Calculated properties

We ran r2SCAN meta-GGA on MnNb₂Zr (P4/mmm, No. 123) and found that its average volume per atom is 17 Å^3/atom. When Sc4Cu2ZnAl (R-3m) is calculated with DFT (PBEsol), the average volume per atom is 18 Å^3/atom. When Al₃LaRu (Pm-3m, No. 221) is calculated with r2SCAN meta-GGA, the average volume per atom is 21 Å^3/atom. When CuPdSe₂Te₂ (P2/m, No. 10) (1 + 1 superlattice) is calculated with HSEsol, the average volume per atom is 21 Å^3/atom. We ran r2SCAN meta-GGA on LiMgYAg (F-43m) (1 + 1 superlattice) and found that its average volume per atom is 22 Å^3/atom. We ran DFT (PBEsol) on Ga₂LaPd (Cmcm, No. 63) and found that its average volume per atom is 21 Å^3/atom. When Fe₂Ni₅Pd₅ (Pmma, No. 51) (2 + 2 superlattice) is calculated with EAM (force field), the average volume per atom is 13 Å^3/atom. When CaScCuSe3 (P21/m) is calculated with HSE06 hybrid DFT, the average volume per atom is 22 Å^3/atom. We ran r2SCAN meta-GGA on PdPtTe₂ (P-6m2, No. 187) (4 + 4 superlattice) and found that its average volume per atom is 22 Å^3/atom. We ran DFT (PBEsol) on Ge₂Ni (Fm-3m, No. 225) and found that its average volume per atom is 15 Å^3/atom. We ran DFT (PBEsol) on chalcopyrite AgInS₂ (I-42d, No. 122) and found that its average volume per atom is 24 Å^3/atom. Experiment gives it a volume of 24.16 Å³/atom (diffraction). When Br₃CsMn (P6₃/mmc, No. 194) is calculated with r2SCAN meta-GGA (remark: not the ground state), the average volume per atom is 33 Å^3/atom. Experimentally, it has a volume of 32.76 Å³/atom (diffraction). We ran PET-OMat-S (machine-learned potential) on AsTe (Fm-3m, No. 225) and found that its average volume per atom is 26 Å^3/atom. When AuHfNiSi₂ (I-4m2, No. 119) is calculated with PET-OMat-S (machine-learned potential), the average volume per atom is 15 Å^3/atom. We ran r2SCAN meta-GGA on VCr2 (Fd-3m) and found that its average volume per atom is 12 Å^3/atom. We ran r2SCAN meta-GGA on ordered Mg₀.₅Cd₀.₅S (I-42d, No. 122) and found that its average volume per atom is 24 Å^3/atom. When C₃Hf₂SZr₂ (Cmm2, No. 35) (2 + 2 superlattice) is calculated with r2SCAN meta-GGA, the average volume per atom is 14 Å^3/atom. We ran DFT (PBEsol) on CaPtSi (P4/nmm, No. 129) and found that its average volume per atom is 20 Å^3/atom. When AgCuGaRuSc₄ (R-3m, No. 166) (2 + 2 superlattice) is calculated with DFT (PBEsol), the average volume per atom is 17 Å^3/atom. We ran HSE06 hybrid DFT on ordered Ba₀.₅Sr₀.₅CuSi₂ (Amm2, No. 38) (1 + 1 superlattice) and found that its average volume per atom is 20 Å^3/atom. When Ge₂NiRuSr (I-4m2, No. 119) is calculated with SevenNet-0 (machine-learned potential), the average volume per atom is 19 Å^3/atom. We ran EAM (force field) on TaCo2 (Fd-3m) and found that its average volume per atom is 13 Å^3/atom. When it is measured, the volume is 12.59 Å³/atom (diffraction). We ran PET-OMat-S (machine-learned potential) on ordered Ta₀.₅Nb₀.₅MoC (P3m1, No. 156) and found that its average volume per atom is 13 Å^3/atom. When In₂Se (R-3m, No. 166) is calculated with r2SCAN meta-GGA, the average volume per atom is 28 Å^3/atom. When CrGeO₂ (R-3m, No. 166) is calculated with r2SCAN meta-GGA, the average volume per atom is 12 Å^3/atom. When ZnPd3Cu2 (P-3m1) is calculated with r2SCAN meta-GGA, the average volume per atom is 13 Å^3/atom. We ran TM on Bi₂O₈SbV (P2/c, No. 13) (2 + 2 superlattice) and found that its average volume per atom is 13 Å^3/atom. When CoMnRu₄Sb₂ (P4/mmm, No. 123) (2 + 2 superlattice) is calculated with PET-OMat-S (machine-learned potential) (remark: not the ground state), the average volume per atom is 15 Å^3/atom. When Al₄CrTi₄W (P4/m, No. 83) is calculated with PET-OMat-S (machine-learned potential), the average volume per atom is 16 Å^3/atom. When CoIrTa (Pmmm, No. 47) (1 + 1 superlattice) is calculated with PET-OMat-S (machine-learned potential), the average volume per atom is 14 Å^3/atom. When L12 Ni₃Sn (Pm-3m, No. 221) is calculated with PET-OMat-S (machine-learned potential), the average volume per atom is 13 Å^3/atom. In experiments on it, the volume is 13.03 Å³/atom (diffraction). We ran MACE-MPA-0 (machine-learned potential) on LiMg₂Y (P4/mmm, No. 123) (4 + 4 superlattice) and found that its average volume per atom is 24 Å^3/atom.